Computed values

full-Heusler GaCo$_2$Fe was studied in TPSS, where its magnetization M equals 1.25 μ_B/atom. Experiment gives it a saturation moment per atom of 1.292 μB.